Simulation summary

According to rev-vdW-DF2, TiCd in No. 129 (+2% isotropic strain within the (001) plane) has a volume of 19.0 Å³ per atom. As measured, unstrained TiCd (P4/nmm) has a volume of 18.88 Å³/atom (diffraction).
According to DFT-PBEsol, half-Heusler LiAlSi (-2% isotropic strain within the (110) plane) has a total energy per atom referenced to zero strain of 7.000 meV/atom and a mean biaxial stress (tension positive) of -3.408 GPa.